{"formula": "SnO₂", "sg": "P3̄m1, trigonal", "case": "two-dimensional (2D) nanosheet, 3 layers", "xc": "PBE+rVV10L", "theoretical Eg [eV]": 2.05, "experimental value": "bulk SnO2 (P42/mnm): band gap 3.5 eV (approximate)"}
{"formula": "Sr₃As₄", "sg": "Fdd2, orthorhombic", "case": "(010)-oriented surface, 8.9 Å film", "xc": "HSE06@PBE", "theoretical Eg [eV]": 1.22}
{"formula": "TlInS₂-II", "case": "(112̄0)-oriented surface, 7.7 Å film", "xc": "r²SCAN", "theoretical Eg [eV]": 1.32, "experimental value": "bulk TlInS2 (monoclinic layered, C2/c): band gap 2.23 eV (300 K, optical measurements)"}
{"formula": "VSn₂SSe₅", "case": "two-dimensional (2D) nanosheet", "xc": "r²SCAN", "theoretical Eg [eV]": 0.00}
{"formula": "AuAlTe₂", "sg": "P3m1, trigonal", "case": "(112̄0)-oriented surface, 6.6 Å film", "xc": "LDA", "theoretical Eg [eV]": 0.54}
{"formula": "Cd₃HgSe₂S₂", "sg": "Pm, monoclinic", "xc": "PBE+D3(BJ)", "theoretical Eg [eV]": 0.29}
{"formula": "epsilon-GaTe", "sg": "P6̄m2, hexagonal", "case": "two-dimensional (2D) nanosheet, 1 layer", "xc": "HSE06@PBE", "theoretical Eg [eV]": 2.15, "experimental value": "GaTe (C2/m): band gap 1.67 eV (nanostructure, 4 layers, room-temperature photoluminescence peak)"}
{"formula": "SrMg₂Bi₂", "sg": "P3̄m1, trigonal", "xc": "HSE06@PBE", "theoretical Eg [eV]": 1.03}
{"formula": "BeGeAs2", "sg": "R3m", "case": "(11-20) surface, 3.8 Å film", "xc": "r²SCAN", "theoretical Eg [eV]": 1.11}
{"formula": "SnPtS₂Se₂", "sg": "Pm, monoclinic", "xc": "HSE06@PBE", "theoretical Eg [eV]": 0.75}
{"formula": "Sr₂PdO₃", "sg": "Immm, orthorhombic", "case": "(001)-oriented surface, 19.1 Å film", "xc": "HSE06@PBE", "theoretical Eg [eV]": 1.95}
{"formula": "LiScS₂", "sg": "R3̄m, rhombohedral", "case": "(112̄0)-oriented surface, 5.5 Å film", "xc": "GGA-PBEsol", "theoretical Eg [eV]": 1.00}